DFT results

r2SCAN meta-GGA gives WZr2Si2 in P4/mbm, No. 127 a density of states within about 0.2 eV of the Fermi level of 0.303 states/eV per atom.
PBEsol+DMFT predicts that Al3FeMn2 in P4/mmm, No. 123 has a largest lasting moment of a d shell in the paramagnet of 2.122 μB and a largest instantaneous moment of a d shell of 2.664 μB.
r2SCAN meta-GGA predicts that Ni2Mn3Cr in Amm2, No. 38 has a lattice constant a of 4.028 Å, a lattice constant b of 2.416 Å, a lattice constant c of 12.98 Å, a density of 8.786 g/cm³, a mean distance to the nearest neighbour of 2.413 Å and a shortest distance from Mn to its first shell of neighbours of 2.408 Å.
DFT-LDA gives Sn2STe in P4/mmm a volume of 27.5 Å³/atom.
r2SCAN meta-GGA predicts that manganese(II) sulfate in Cmcm, No. 63 (-3.6% biaxial strain in (001), no Poisson relaxation) has a largest spin moment on one atom of 4.197 μB, an energy relative to the unstrained cell of 19.62 meV/atom and a mean in-plane stress, positive in tension of -7.780 GPa. In the lab, unstrained MnSO4 (Cmcm) shows an ordered moment of 4.8 μB (for Mn, 4.2 K, neutron powder diffraction).
r2SCAN meta-GGA predicts that metallic lead in I4/mmm, No. 139 has an elastic constant C13 of 39.77 GPa, an elastic constant C33 of 66.74 GPa, an elastic constant C44 of 11.15 GPa and a Poisson's ratio (Hill average) of 0.421. In experiments on Pb (fcc, Fm-3m), the Poisson's ratio is 0.45.
DFT (PBEsol) predicts that Cs2NaZnF6 in Fm-3m (remark: doubtful: the average over energy may be far from the value at the Fermi level itself, and can even change the other way) has a density of states within about 0.2 eV of the Fermi level of 0.953 states/eV per atom.
MACE-MPA-0 (machine-learned potential) gives MnNiCa3O6 in R-3c, No. 167 (-3.6% biaxial strain in (11-20), no Poisson relaxation) (remark: not the ground state) an energy relative to the unstrained cell of 30.70 meV/atom and a mean in-plane stress, positive in tension of -12.73 GPa.